formula; symmetry; lab value; theory; remark; result
Li3FeO4; I-43m; -; r2SCAN+U; -; "maximum atomic magnetic moment μ_max 2.49 μB; magnetization 0.00 T; energy by which FM order is favored over the best competing order -10 meV per magnetic atom"
Co4Ni4Sc5Si2; I41/a; -; r2SCAN; -; "maximum atomic magnetic moment μ_max 1.27 μB; magnetization 0.21 T; magnitude of the spin polarisation P at the Fermi energy 12 %; energy by which FM order is favored over the best competing order 6 meV per magnetic atom"
CoLaN2; I-42d; -; r2SCAN; -; "maximum atomic magnetic moment μ_max 1.46 μB; magnetization 0.00 T; magnitude of the spin polarisation P at the Fermi energy 0.00 %; energy by which FM order is favored over the best competing order -134 meV per magnetic atom"
Co3Ga4Mn; Im-3m; -; OFR2; the magnetic order is undecided; "maximum atomic magnetic moment μ_max 1.47 μB; magnetization 0.06 T; magnitude of the spin polarisation P at the Fermi energy 58 %; energy by which FM order is favored over the best competing order 6 meV per magnetic atom"
MnP-type AsRu; -; -; HSE06; the magnetic order is undecided; "maximum atomic magnetic moment μ_max 0.35 μB; magnetization 0.00 T; energy by which FM order is favored over the best competing order -28 meV per magnetic atom"
HfIr2O12Sr4Ta; R-3; -; r2SCAN; -; "maximum atomic magnetic moment μ_max 0.23 μB; magnetization 0.05 T; magnitude of the spin polarisation P at the Fermi energy 90 %; energy by which FM order is favored over the best competing order 15 meV per magnetic atom"
Fe2GaB2; Pmmn; -; r2SCAN; -; "maximum atomic magnetic moment μ_max 1.92 μB; magnetization 0.86 T; magnitude of the spin polarisation P at the Fermi energy 40 %; energy by which FM order is favored over the best competing order 13 meV per magnetic atom"
Ag15InS16Se8Sn7Tc; P1; -; r2SCAN+rVV10; -; "maximum atomic magnetic moment μ_max 3.03 μB; magnetization 0.00 T; energy by which FM order is favored over the best competing order -4 meV per magnetic atom"
AgNiO2; C2/m; AgNiO2 (2H hexagonal, charge-ordered sqrt3 x sqrt3 cell, P6322): ordered moment = 1.522 μB (for Ni, 4 K, neutron powder diffraction); r2SCAN; the magnetic order is undecided; "maximum atomic magnetic moment μ_max 0.90 μB; magnetization 0.26 T; magnitude of the spin polarisation P at the Fermi energy 100 %; energy by which FM order is favored over the best competing order 2 meV per magnetic atom"
CuMgO2; Cmme; -; HSE06; -; "maximum atomic magnetic moment μ_max 0.71 μB; magnetization 0.00 T; energy by which FM order is favored over the best competing order -75 meV per magnetic atom"
BiIrO4; P21/c; -; r2SCAN; the magnetic order is undecided; "maximum atomic magnetic moment μ_max 0.39 μB; magnetization 0.00 T; magnitude of the spin polarisation P at the Fermi energy 0.00 %; energy by which FM order is favored over the best competing order -3 meV per magnetic atom"
Ni4O16VW3; P1; -; r2SCAN; the magnetic order is undecided; "maximum atomic magnetic moment μ_max 1.58 μB; magnetization 0.33 T; magnitude of the spin polarisation P at the Fermi energy 70 %; energy by which FM order is favored over the best competing order 1.8 meV per magnetic atom"
TiTaPd6; P63/mmc; -; r2SCAN; -; "maximum atomic magnetic moment μ_max 0.31 μB; magnetization 0.03 T; magnitude of the spin polarisation P at the Fermi energy 11 %; energy by which FM order is favored over the best competing order 5.7 meV per magnetic atom"
Magnéli phase O9V5; -; -; r2SCAN; -; "maximum atomic magnetic moment μ_max 1.29 μB; magnetization 0.58 T; magnitude of the spin polarisation P at the Fermi energy 100 %; energy by which FM order is favored over the best competing order 18 meV per magnetic atom"
Fe3Ir3Mn2Pb2Ti8; I4/mmm; -; r2SCAN; -; "maximum atomic magnetic moment μ_max 4.04 μB; magnetization 0.30 T; magnitude of the spin polarisation P at the Fermi energy 29 %; energy by which FM order is favored over the best competing order 9 meV per magnetic atom"
Cs8I7MnO48Sn8; P312; -; r2SCANh; the magnetic order is undecided; "maximum atomic magnetic moment μ_max 2.52 μB; magnetization 0.00 T"